Zr6Fe16Si7 (Fm-3m): theory against experiment

Lattice constant a. Calculations give 11.44 Å with DFT-PBE. Experiment gives 11.53 Å (polycrystal, X-ray powder diffraction).